Relaxed structures from a DFT study of Cu on Ga's site in GaN (P63mc); neutral

They can include metastable forms, forms that only their symmetry keeps from distorting, and reference structures, such as a clean host or a free molecule. Many lattices were held, and may come from another functional.

A supercell with the defect (1 Cu, 35 Ga and 36 N atoms, net moment 2 μB), relaxed in r2SCAN:
72
Lattice="9.567 0 0 4.7835 8.2853 0 0 0 10.3854" pbc="T T T"
Ga 3.183 1.848 0.01
Ga 6.389 1.856 0.006
Ga 4.78 4.601 0.001
Ga 6.373 7.36 0.011
Ga 12.773 7.369 0.008
N 3.194 1.836 1.962
N 6.383 1.837 1.958
N 9.579 1.81 1.974
N 4.784 4.596 1.957
N 7.974 4.598 1.951
N 11.164 4.599 1.951
N 6.383 7.349 1.964
N 9.57 7.362 1.956
N 12.759 7.353 1.96
Ga 1.604 0.902 2.594
Ga 4.789 0.917 2.599
Ga 7.975 0.907 2.589
Ga 3.189 3.677 2.597
Ga 6.381 3.679 2.595
Ga 9.569 3.673 2.572
Ga 4.786 6.436 2.602
Ga 7.979 6.437 2.597
Ga 11.162 6.438 2.595
N 9.568 3.677 4.538
N 1.599 0.916 4.554
N 4.786 0.919 4.556
N 7.974 0.918 4.551
N 3.19 3.679 4.553
N 6.377 3.68 4.551
N 4.785 6.441 4.557
N 7.976 6.443 4.553
N 11.163 6.443 4.551
Ga 3.19 1.838 5.196
Ga 6.381 1.84 5.193
Ga 9.571 1.839 5.186
Ga 4.784 4.6 5.194
Ga 7.973 4.601 5.184
Ga 11.162 4.601 5.186
Ga 6.38 7.362 5.196
Ga 9.569 7.363 5.195
Ga 12.758 7.363 5.194
N 9.569 1.853 7.143
N 4.781 4.603 7.15
N 7.965 4.611 7.136
N 11.165 4.61 7.14
N 3.185 1.841 7.156
N 6.381 1.843 7.151
N 6.376 7.371 7.153
N 9.568 7.368 7.151
N 12.76 7.372 7.151
Ga 1.582 0.928 7.801
Ga 4.785 0.923 7.792
Ga 7.985 0.932 7.791
Ga 3.186 3.685 7.789
Ga 6.379 3.686 7.787
Ga 9.563 3.7 7.786
Ga 4.784 6.445 7.792
Ga 7.971 6.449 7.791
Ga 11.164 6.449 7.79
N 4.788 0.928 9.749
N 7.966 0.912 9.748
N 3.184 3.683 9.745
N 6.377 3.689 9.744
N 9.555 3.75 9.714
N 4.785 6.439 9.747
N 7.97 6.458 9.745
N 11.171 6.459 9.746
N 1.608 0.895 9.76
Cu 9.583 1.891 10.381
Ga 7.973 4.612 10.378
Ga 11.154 4.606 10.379
Ga 9.569 7.368 10.384

A supercell with the defect (1 Cu, 95 Ga and 96 N atoms, net moment 2 μB), relaxed in r2SCAN:
192
Lattice="12.756 0 0 6.378 11.047 0 0 0 15.5782" pbc="T T T"
Ga 3.181 1.834 0.003
Ga 6.382 1.844 0.002
Ga 9.583 1.859 0.005
Ga 4.775 4.598 0.001
Ga 7.966 4.604 0.001
Ga 11.15 4.624 0.004
Ga 14.341 4.604 0.004
Ga 6.376 7.357 0.001
Ga 9.565 7.364 0.003
Ga 12.755 7.369 -0.001
Ga 15.949 7.368 0.002
Ga 7.983 10.105 0.002
Ga 11.163 10.124 -0.001
Ga 14.359 10.131 0.001
Ga 17.562 10.128 0.004
N 3.192 1.839 1.957
N 6.378 1.841 1.957
N 9.565 1.846 1.957
N 12.759 1.847 1.958
N 4.779 4.601 1.957
N 7.967 4.602 1.958
N 11.152 4.613 1.96
N 14.35 4.608 1.958
N 6.375 7.361 1.958
N 9.563 7.364 1.96
N 12.755 7.367 1.957
N 15.945 7.366 1.958
N 7.975 10.115 1.958
N 11.162 10.125 1.957
N 14.353 10.128 1.957
N 17.542 10.124 1.957
Ga 1.597 0.912 2.576
Ga 4.785 0.919 2.596
Ga 7.973 0.922 2.597
Ga 11.16 0.921 2.577
Ga 3.184 3.681 2.596
Ga 6.374 3.682 2.598
Ga 9.564 3.686 2.599
Ga 12.749 3.692 2.578
Ga 4.781 6.442 2.598
Ga 7.97 6.443 2.599
Ga 11.159 6.45 2.6
Ga 14.349 6.448 2.597
Ga 6.379 9.202 2.598
Ga 9.569 9.203 2.599
Ga 12.757 9.208 2.596
Ga 15.946 9.207 2.597
N 1.593 0.921 4.541
N 11.164 0.923 4.542
N 12.755 3.684 4.543
N 4.784 0.921 4.553
N 7.974 0.922 4.553
N 3.188 3.683 4.552
N 6.377 3.683 4.554
N 9.566 3.685 4.554
N 4.783 6.444 4.554
N 7.972 6.445 4.555
N 11.162 6.448 4.556
N 14.351 6.447 4.553
N 6.378 9.205 4.554
N 9.569 9.207 4.555
N 12.758 9.208 4.553
N 15.946 9.208 4.553
Ga 3.188 1.841 5.188
Ga 6.379 1.842 5.194
Ga 9.569 1.843 5.189
Ga 12.757 1.843 5.186
Ga 4.782 4.603 5.194
Ga 7.971 4.604 5.194
Ga 11.161 4.605 5.19
Ga 14.35 4.604 5.189
Ga 6.377 7.364 5.194
Ga 9.567 7.366 5.195
Ga 12.757 7.367 5.194
Ga 15.945 7.366 5.194
Ga 7.973 10.127 5.189
Ga 11.163 10.128 5.194
Ga 14.352 10.128 5.193
Ga 17.541 10.129 5.189
N 3.187 1.84 7.146
N 9.567 1.84 7.147
N 12.755 1.841 7.144
N 11.16 4.602 7.147
N 14.348 4.602 7.147
N 7.971 10.126 7.146
N 17.539 10.128 7.146
N 6.377 1.84 7.15
N 4.781 4.601 7.151
N 7.97 4.602 7.15
N 6.376 7.363 7.15
N 9.565 7.364 7.15
N 12.755 7.365 7.151
N 15.944 7.365 7.15
N 11.161 10.126 7.15
N 14.35 10.127 7.15
Ga 1.593 0.92 7.788
Ga 4.782 0.92 7.789
Ga 7.973 0.921 7.789
Ga 11.162 0.921 7.788
Ga 3.185 3.68 7.789
Ga 6.376 3.681 7.791
Ga 9.566 3.682 7.788
Ga 12.754 3.682 7.788
Ga 4.781 6.443 7.79
Ga 7.971 6.443 7.79
Ga 11.161 6.444 7.789
Ga 14.349 6.443 7.79
Ga 6.377 9.206 7.787
Ga 9.566 9.206 7.788
Ga 12.756 9.206 7.791
Ga 15.945 9.206 7.789
N 1.594 0.92 9.744
N 4.783 0.921 9.747
N 7.975 0.922 9.747
N 11.164 0.922 9.746
N 3.186 3.681 9.747
N 6.376 3.682 9.747
N 9.567 3.683 9.745
N 12.755 3.683 9.744
N 4.782 6.443 9.746
N 7.972 6.444 9.745
N 11.162 6.445 9.745
N 14.351 6.444 9.747
N 6.378 9.205 9.744
N 9.568 9.206 9.744
N 12.758 9.207 9.747
N 15.947 9.207 9.746
Ga 3.187 1.839 10.388
Ga 6.378 1.841 10.387
Ga 9.57 1.842 10.387
Ga 12.759 1.843 10.387
Ga 4.781 4.602 10.387
Ga 7.971 4.603 10.385
Ga 11.161 4.604 10.385
Ga 14.348 4.602 10.389
Ga 6.377 7.364 10.385
Ga 9.567 7.365 10.385
Ga 12.756 7.365 10.387
Ga 15.945 7.365 10.387
Ga 7.973 10.125 10.384
Ga 11.162 10.126 10.386
Ga 14.352 10.128 10.387
Ga 17.542 10.128 10.386
N 3.185 1.837 12.346
N 6.378 1.839 12.344
N 9.571 1.842 12.345
N 12.761 1.844 12.344
N 4.777 4.599 12.343
N 7.968 4.601 12.342
N 11.156 4.605 12.34
N 14.345 4.602 12.347
N 6.374 7.36 12.341
N 9.564 7.362 12.339
N 12.754 7.365 12.343
N 15.943 7.365 12.343
N 7.971 10.119 12.338
N 11.161 10.125 12.342
N 14.352 10.127 12.343
N 17.543 10.128 12.344
Ga 1.592 0.909 12.993
Ga 4.782 0.918 12.984
Ga 7.976 0.922 12.983
Ga 11.173 0.925 12.983
Ga 3.182 3.678 12.985
Ga 6.374 3.681 12.982
Ga 9.565 3.685 12.983
Ga 12.747 3.684 12.997
Ga 4.78 6.441 12.982
Ga 7.971 6.442 12.982
Ga 11.159 6.445 12.984
Ga 14.348 6.444 12.985
Ga 6.379 9.201 12.982
Ga 9.567 9.202 12.984
Ga 12.757 9.206 12.983
Ga 15.948 9.208 12.983
N 1.626 0.861 14.941
N 4.79 0.92 14.94
N 7.984 0.927 14.94
N 11.157 0.914 14.939
N 3.178 3.677 14.941
N 6.373 3.682 14.939
N 9.562 3.692 14.939
N 12.724 3.742 14.946
N 4.781 6.439 14.939
N 7.97 6.442 14.939
N 11.155 6.463 14.938
N 14.353 6.452 14.94
N 6.383 9.194 14.938
N 9.579 9.192 14.937
N 12.765 9.212 14.939
N 15.955 9.212 14.94
Cu 12.807 1.872 15.54

A supercell with the defect (1 Cu, 35 Ga and 36 N atoms, net moment 2 μB), relaxed in HSE06 with r2SCAN's correction to the forces for the k-mesh:
72
Lattice="9.5511 0 0 4.7755 8.2715 0 0 0 10.3603" pbc="T T T"
Ga 3.182 1.864 0.018
Ga 6.369 1.86 0.012
Cu 9.545 1.917 0.048
Ga 4.777 4.603 0.001
Ga 6.355 7.359 0.018
Ga 9.552 7.359 0
Ga 12.749 7.357 0.014
N 7.964 4.575 1.939
N 11.138 4.577 1.94
N 3.184 1.827 1.962
N 6.369 1.825 1.957
N 9.56 1.762 1.989
N 4.774 4.583 1.954
N 6.37 7.327 1.963
N 9.549 7.343 1.952
N 12.73 7.327 1.959
Ga 1.602 0.888 2.605
Ga 4.776 0.909 2.595
Ga 7.955 0.889 2.597
Ga 9.553 3.643 2.565
Ga 3.181 3.667 2.589
Ga 6.369 3.666 2.587
Ga 4.775 6.419 2.599
Ga 7.964 6.413 2.587
Ga 11.136 6.415 2.585
N 4.779 0.918 4.548
N 3.189 3.673 4.54
N 6.368 3.673 4.538
N 9.554 3.669 4.524
N 7.963 6.432 4.54
N 11.145 6.432 4.538
N 1.604 0.912 4.556
N 7.956 0.913 4.55
N 4.78 6.433 4.551
Ga 3.187 1.837 5.186
Ga 6.37 1.838 5.182
Ga 9.554 1.833 5.167
Ga 4.779 4.594 5.181
Ga 7.96 4.594 5.166
Ga 11.147 4.594 5.166
Ga 12.735 7.35 5.185
Ga 6.373 7.35 5.189
Ga 9.554 7.35 5.18
N 3.176 1.84 7.143
N 6.363 1.841 7.137
N 9.545 1.853 7.118
N 4.772 4.599 7.133
N 7.944 4.607 7.111
N 11.15 4.606 7.112
N 6.36 7.365 7.146
N 9.548 7.356 7.134
N 12.734 7.361 7.139
Ga 9.546 3.703 7.743
Ga 1.568 0.94 7.774
Ga 4.771 0.922 7.772
Ga 7.968 0.935 7.767
Ga 3.179 3.682 7.767
Ga 6.365 3.682 7.765
Ga 4.772 6.437 7.774
Ga 7.953 6.44 7.77
Ga 11.142 6.439 7.768
N 9.552 3.744 9.649
N 1.593 0.927 9.74
N 4.774 0.931 9.728
N 7.949 0.915 9.724
N 3.187 3.688 9.721
N 6.368 3.687 9.72
N 4.778 6.439 9.727
N 7.952 6.457 9.723
N 11.152 6.455 9.722
Ga 7.968 4.603 10.34
Ga 11.135 4.6 10.341

A supercell with the defect (1 Cu, 35 Ga and 36 N atoms, net moment 2 μB), relaxed in PBEsol with r2SCAN's correction to the forces for the k-mesh:
72
Lattice="9.5416 0 0 4.7708 8.2633 0 0 0 10.3637" pbc="T T T"
Ga 3.167 1.843 0.005
Ga 6.377 1.847 0.004
Cu 9.538 1.862 0.012
Ga 4.772 4.589 0.002
Ga 7.956 4.597 0.002
Ga 11.131 4.591 0.003
Ga 6.354 7.35 0.004
Ga 12.738 7.348 0.005
Ga 9.543 7.35 -0.001
N 3.177 1.833 1.953
N 6.358 1.834 1.952
N 9.54 1.836 1.983
N 4.767 4.585 1.953
N 7.946 4.592 1.953
N 11.13 4.592 1.953
N 6.357 7.339 1.954
N 9.539 7.344 1.951
N 12.72 7.34 1.953
Ga 1.585 0.913 2.583
Ga 4.768 0.916 2.591
Ga 7.951 0.915 2.584
Ga 3.175 3.669 2.592
Ga 6.359 3.67 2.592
Ga 9.537 3.673 2.582
Ga 4.768 6.423 2.593
Ga 7.949 6.426 2.592
Ga 11.128 6.426 2.591
N 1.595 0.918 4.542
N 4.774 0.921 4.543
N 7.954 0.919 4.542
N 3.183 3.674 4.543
N 6.364 3.674 4.543
N 9.545 3.678 4.541
N 4.774 6.427 4.543
N 7.955 6.43 4.543
N 11.135 6.431 4.543
Ga 3.183 1.838 5.182
Ga 6.365 1.839 5.182
Ga 9.546 1.84 5.174
Ga 4.773 4.592 5.183
Ga 7.954 4.594 5.181
Ga 11.134 4.594 5.181
Ga 6.363 7.346 5.182
Ga 9.544 7.348 5.184
Ga 12.726 7.346 5.181
N 3.176 1.833 7.135
N 6.36 1.833 7.135
N 9.54 1.836 7.126
N 4.767 4.585 7.134
N 7.947 4.589 7.131
N 11.13 4.589 7.132
N 6.356 7.34 7.131
N 9.538 7.343 7.135
N 12.721 7.341 7.131
Ga 1.581 0.915 7.779
Ga 4.768 0.916 7.775
Ga 7.958 0.917 7.773
Ga 3.176 3.669 7.774
Ga 6.36 3.67 7.774
Ga 9.537 3.67 7.78
Ga 4.768 6.422 7.773
Ga 7.947 6.426 7.776
Ga 11.129 6.426 7.774
N 1.606 0.895 9.719
N 4.774 0.926 9.727
N 7.943 0.902 9.717
N 3.18 3.675 9.725
N 6.365 3.678 9.725
N 9.54 3.724 9.713
N 4.774 6.422 9.724
N 7.951 6.438 9.725
N 11.138 6.437 9.725
